Calculated properties

Crystal & Space group & System & experiment & Functional & Result \\
\hline
bismuth copper selenium oxide (BiCuOSe) & P4/nmm & structure from r2SCAN relaxation & - & G₀W₀@r2SCAN, plus r2SCAN's shift by spin-orbit coupling & computed lowest direct bandgap 0.70 eV \\
nickel palladium iodide (NiPdI4) & C2/m & - & - & r2SCAN+U+rVV10 & computed lowest direct bandgap 0.35 eV; computed energy gap including spin-orbit interaction 0.07 eV \\
calcium metavanadate (CaV2O6) & C2/m & structure from r2SCAN relaxation & - & evGW0 & computed lowest direct bandgap 5.52 eV \\
AgCuInGaSe4 & I-4 & - & - & GW (G₀W₀@r2SCAN) & computed lowest direct bandgap 0.99 eV; computed energy gap including spin-orbit interaction 0.96 eV; computed min. direct gap (incl. SOC) 0.96 eV \\
NbV2O6 & P1 & - & - & GW (G₀W₀@r2SCAN) & computed lowest direct bandgap 1.15 eV; computed energy gap including spin-orbit interaction 1.13 eV \\
iron(II) orthogermanate (Fe2GeO4) & Fd-3m & using the r2SCAN+U-optimized structure & optical gap = 2.3 eV (spinel, single crystal, approximate, optical absorption edge) & CAM-B3LYP & computed lowest direct bandgap 5.63 eV \\
Tl2Hg3S4 & C2/c & on the r2SCAN+rVV10 structure & - & G₀W₀@r2SCAN & computed lowest direct bandgap 2.62 eV \\
sulvanite Cu3VS4 & P-43m & on the r2SCAN structure & - & G₀W₀@PBE & computed lowest direct bandgap 2.37 eV \\
Ag2HgGeS4 & Pc & - & - & GW (G₀W₀@r2SCAN) & computed lowest direct bandgap 1.72 eV; computed energy gap including spin-orbit interaction 1.69 eV; computed min. direct gap (incl. SOC) 1.69 eV \\
tenorite (copper(II) oxide) & - & - & - & B3LYP & computed lowest direct bandgap 2.78 eV \\
Ru2Ge3 & P-4c2 & on the r2SCAN structure & band gap = 0.34 eV (tetragonal high-temperature phase, high-temperature phase, gap derived from resistivity, resistivity vs temperature) & G₀W₀@r2SCAN, plus r2SCAN's shift by spin-orbit coupling & computed lowest direct bandgap 0.62 eV \\
strontium copper oxide (SrCu2O2) & I41/amd & structure from r2SCAN relaxation & optical gap = 3.3 eV (tetragonal, direct, approximate) & G₀W₀@PBE & computed lowest direct bandgap 3.19 eV \\
Cu3AsS4 & Pmn21 & - & smallest direct gap = 1.44 eV (optical and photocurrent spectra), band gap = 1.24 eV & GW (G₀W₀@HSE06) & computed lowest direct bandgap 1.15 eV; computed energy gap including spin-orbit interaction 1.15 eV; computed min. direct gap (incl. SOC) 1.15 eV \\
AgGaTeSe & I212121 & - & - & GW (G₀W₀@r2SCAN) & computed lowest direct bandgap 1.52 eV; computed energy gap including spin-orbit interaction 1.40 eV; computed min. direct gap (incl. SOC) 1.40 eV \\
ZnNiPt2O6 & Cmmm & - & - & GW (G₀W₀@r2SCAN) & computed lowest direct bandgap 1.52 eV; quasiparticle residue at the top of the valence band 0.64; quasiparticle weight at the conduction band minimum 0.71; computed energy gap including spin-orbit interaction 1.51 eV; computed min. direct gap (incl. SOC) 1.51 eV \\
Ag9O2F14 & P1 & - & - & r2SCAN+rVV10 & computed lowest direct bandgap 0.40 eV \\